First-principles data

Q: What does DFT (r2SCAN) give for strontium nitride fluoride in R-3m?
A: The calculated smallest direct gap is 2.061 eV.

Q: What does GW (G0W0@HSE06) give for Cu2GaAlOSe3 in P1 (on the lattice of Cu2InAlOSe3)?
A: The calculated smallest direct gap is 1.668 eV.

Task: estimate the DFT (PBEsol) result for InAl4P3As2 in Imm2 (-3.6% biaxial strain in the (001) plane, other dimensions held).
Answer: calculated smallest direct gap 1.428 eV

Q: What does DFT (r2SCAN) give for PbSi7 in Cm (remark: doubtful: the gap is so narrow that the bands may be crossed or inverted)?
A: The calculated smallest direct gap is 0.424 eV.

Q: What does DFT (PBEsol) give for AgRbSb2S4 in C2 (in the RbKSb2S4 lattice) (remark: doubtful: a control may not isolate what it is meant to, or may not be quite as described)?
A: The calculated smallest direct gap is 1.401 eV.

Task: estimate the hybrid DFT (HSE06) result for AlB2P2As in Imm2.
Answer: calculated smallest direct gap 1.045 eV

Q: What does DFT (PBEsol) give for Cd2CaAs2 in P-3m1?
A: The calculated smallest direct gap is 0.274 eV.

Experimentally, unstrained Ga2SeTe2 (defect zincblende with ordered vacancy planes, F-43m) has a band gap of 1.22 eV (optical transmission and reflectance).
Q: What does evGW0@r2SCAN give for Ga2SeTe2 in Cc (-1.5% biaxial strain in the (010) plane, other dimensions held)?
A: The calculated smallest direct gap is 2.179 eV.